Task: estimate the DFT (PBE) result for orthorhombic RbCaBr3 [Pnma, #62].
Answer: total magnetic moment per atom 0.00 μB per atom

Q: What does DFT (PBE) give for orthorhombic Li2ReN3 [Imm2, #44]?
A: The total magnetic moment per atom is 0.00 μB per atom.

Task: estimate the r2SCAN+rVV10 result for tetragonal Cs2TcBr5 [P4/mmm, #123].
Answer: total magnetic moment per atom 0.00 μB per atom

Q: What does DFT (r2SCAN) give for rhombohedral RbNbF6 [R-3, #148]?
A: The ΔH_f is -3.42 eV/atom.

Q: What does r2SCAN+D4 give for monoclinic CuTe2Br [P21/c, #14]?
A: The energy required to release solid Br is 0.83 eV/atom and the weight loss as bromine in the first decomposition step is 20.0 %.

Task: estimate the DD-r2SCANH with spin-orbit coupling result for monoclinic Lu4Ta2O11 [Cm, #8].
Answer: computed E_gap 6.24 eV

Measurements on ScPt (Pm-3m) find a volume of 17.48 Å³/atom (diffraction).
Task: estimate the DFT (r2SCAN) result for B2 ScPt (spin-unpolarized).
Answer: V/N 17.7 A^3/atom

Task: estimate the DFT (r2SCAN) result for PdRhTe [Pnma].
Answer: K_0 142 GPa

Q: What does DFT (r2SCAN) give for tetragonal Li9Np2N8 [I4/mmm, #139]?
A: The total magnetic moment per atom is 0.00 μB per atom.

Task: estimate the DFT (r2SCAN) result for tetragonal LuBe2Si2 [I4/mmm, #139].
Answer: ΔH_f -0.27 eV/atom

Measurements on PbWO4 (I41/a) find a band gap of 3.9 eV (scheelite).
Task: estimate the hybrid DFT (HSE06) result for stolzite (PbWO4).
Answer: computed E_gap 4.31 eV

Task: estimate the DFT (r2SCAN) result for hexagonal ScPtIn [P-62m, #189] (spin-unpolarized).
Answer: shear modulus G 36 GPa and tensile modulus 99 GPa

Task: estimate the DFT (r2SCAN) result for orthorhombic LiCu2P [Cmcm, #63].
Answer: V/N 14.0 A^3/atom

Task: estimate the HSE06+D3 result for monoclinic Nb2O3I4 [C2, #5].
Answer: V/N 26.6 A^3/atom

Q: What does PBE0 give for LiMgF3 [C2/m]?
A: The total magnetic moment per atom is 0.00 μB per atom.

Task: estimate the r2SCAN+rVV10 result for Na3Ni5O10Br2 [P1].
Answer: V/N 14.4 A^3/atom

Q: What does DFT (r2SCAN) give for CeIr2Ge2 [P4/nmm] (remark: the magnetic order is undecided)?
A: The total magnetic moment per atom is 0.16 μB per atom.

Task: estimate the hybrid DFT (HSE06) result for monoclinic LiCuP2O6 [C2/c, #15].
Answer: V/N 12.5 A^3/atom

Task: estimate the r2SCAN+rVV10 result for NaInBr2 [Cmcm].
Answer: ΔH_f -1.24 eV/atom

Q: What does DFT (r2SCAN) give for orthorhombic LiGaH4 [C2221, #20]?
A: The ΔH_f is -0.14 eV/atom.

Q: What does DFT (r2SCAN) give for hexagonal Al5C3N [P63mc, #186]?
A: The total magnetic moment per atom is 0.00 μB per atom.

Q: What does DFT (r2SCAN) give for trigonal Bi2Mn2Te5 [P-3m1, #164]?
A: The total magnetic moment per atom is 0.00 μB per atom.

Q: What does DFT (r2SCAN) give for Cu5Fe3S6Cl2 [I-43m]?
A: The total magnetic moment per atom is 0.00 μB per atom.

Q: What does r2SCAN+rVV10 give for trigonal TlAlAs2O6 [P-3, #147]?
A: The V/N is 14.1 A^3/atom.

Q: What does DFT (r2SCAN) give for hexagonal Ti3NiGa2 [P-6m2, #187]?
A: The density is 6.23 g/cm³, the energy above the lowest-energy combination of other phases is 168 meV atom⁻¹, the crystal binding energy relative to isolated atoms is 4.43 eV/atom and the DOS at the Fermi level is 0.65 per eV per atom.

Task: estimate the PBEsol+DMFT at 600 K with a fixed double counting, paramagnetic result for hexagonal Ag2V3SeS6 [P-62m, #189].
Answer: paramagnetic DMFT band gap 0.0 eV, m*/m_band (DMFT) 1.4, DMFT electronic specific heat coefficient per formula unit 18.2 mJ/(mol K²), largest instantaneous local magnetic moment along one axis from DMFT 1.83 μ_B and maximum persistent local magnetic moment along one axis in the paramagnetic state (DMFT) 0.3 μ_B

Q: What does r2SCAN+U+rVV10 give for VO2(M1) [P21/c] (remark: the magnetic order is undecided)?
A: The site magnetic moment (max.) is 0.82 μ_B, the magnetisation μ_0M is 0.40 T and the energy advantage of parallel spin alignment over the best alternative arrangement is 0.0 meV per magnetic atom.

Task: estimate the DFT (r2SCAN) result for cubic Cs2SnGeI6 [Fm-3m, #225].
Answer: total magnetic moment per atom 0.00 μB per atom

Q: What does DFT (r2SCAN) give for cubic Ti2WAl [Fm-3m, #225]?
A: The density is 8.00 g/cm³, the energy above the lowest-energy combination of other phases is 21 meV atom⁻¹, the crystal binding energy relative to isolated atoms is 5.50 eV/atom and the DOS at the Fermi level is 0.73 per eV per atom.

Q: What does GW (G₀W₀@r2SCAN) give for rhombohedral AcSI [R-3m, #166] (start: r²SCAN)?
A: The computed E_gap is 4.85 eV.

Task: estimate the DFT (r2SCAN) result for monoclinic Sr3MgSn2 [P21/m, #11].
Answer: total magnetic moment per atom 0.00 μB per atom

Task: estimate the DFT (r2SCAN) result for trigonal InNb2CTe2 [P-3m1, #164].
Answer: K_0 57 GPa